Calculated properties

monoclinic MgSiO3 (space group C2/m), (100) slab, 6.2 Å film by HSE06@PBE => calculated direct band gap 6.847 eV [experimental value: bulk MgSiO3 (enstatite, Pbca): band gap = 8.8 eV (300 K, normal-incidence specular reflectance)]
rock salt LaSb, (110) slab, 4.6 Å film by GGA-PBEsol => calculated direct band gap 0.785 eV
B2 CsCl, (110) slab, 5.7 Å film by HSE06@PBE => calculated direct band gap 5.598 eV [experimental value: bulk CsCl (CsCl type, Pm-3m): band gap = 8.3 eV (mostly low-temperature values)]
β-Si3N4 (space group P63/m), (0001) surface, 4.4 Å film by PW91 => calculated direct band gap 1.416 eV [experimental value: bulk Si3N4 (c (cubic), Fd-3m): band gap = 4.8 eV]
LaB5C (space group P4mm), (110) surface, 5.9 Å film by LDA => calculated direct band gap 0.446 eV
wurtzite GaP (space group P63mc), (10-10) slab, 13.2 Å film by GGA-PBE => calculated direct band gap 1.509 eV [experimental value: GaP (P63mc): band gap = 2.19 eV (nanostructure, film, 10 K, photoluminescence excitation)]
orthorhombic ScIn2N3 (space group Cmc21), (100) slab, 10.7 Å film by LDA => calculated direct band gap 1.299 eV
Cd5SSe2Te2 (space group R3m), (11-20) surface, 4.5 Å film by GGA-PBE => calculated direct band gap 1.930 eV